When FeSi-type MnSi is calculated with optB86b-vdW, the net spin moment is 0.48 μB per atom. Experimentally, it has a saturation moment per atom of 0.2 μB (B20, spontaneous moment per Mn; helimagnetic in zero field).
When rocksalt BaSe is calculated with rev-vdW-DF2, the zone-centre transverse optical phonon frequency is 108 cm⁻¹. In experiments on BaSe (Fm-3m), the zone-centre TO phonon is 100 cm⁻¹.
When tetragonal Zn3P2 is calculated with DFT-PBE, the lattice constant a is 8.127 Å and the unit cell dimension c is 11.441 Å. As measured, it has a = 8.11, c = 11.47 Å (Zn3P2 type).
We ran DFT-HSE06 on ThS (Fm-3m) and found that its volume is 23.0 Å³/atom. In the lab, ThS (Fm-3m) shows a volume of 22.93 Å³/atom (diffraction).
When FePS3 (C2/m) is calculated with r²SCAN+rVV10, the calculated direct gap Eg^dir is 0.60 eV.
When bcc Cr is calculated with DFT-PBEsol, the lattice constant a is 2.814 Å. Measurements on Cr (Im-3m) find a = 2.88 Å (bulk).
We ran DFT (LDA) on Pb5S2I6 (C2/m) and found that its calculated band gap is 1.58 eV. As measured, it has a band gap of 1.73 eV (diffuse reflectance).
When Bi2ZnB2O7 (Pba2) is calculated with DFT-HSE06, the isotropic shear modulus is 49.6 GPa, the polycrystalline elastic modulus E is 127 GPa, the isotropic Poisson's ratio is 0.278, the stiffness matrix element C11 is 167 GPa, the stiffness matrix element C12 is 55.6 GPa and the stiffness matrix element C13 is 64.5 GPa.
When EuIr2Si2 (I4/mmm) is calculated with optB86b-vdW, the net spin moment is 1.35 μB per atom.
When orthorhombic PdS2 is calculated with vdW-DF3-opt2, the ΔEf is -0.33 eV atom⁻¹. Experimentally, PdS2 (Pbca) has a formation enthalpy of -78 kJ/mol (give or take 0.044, at 298 K).
When D022 TiAl3 is calculated with revTPSS, the ΔEf is -0.40 eV atom⁻¹. In the lab, it shows a formation enthalpy of -148 kJ/mol (at 298 K, by direct reaction calorimetry).
When Na7Co2O6 (C2/c) is calculated with vdW-DF2, the lattice constant a is 14.787 Å, the lattice constant b is 5.812 Å, the unit cell dimension c is 10.729 Å and the crystallographic angle β is 105.21 degrees.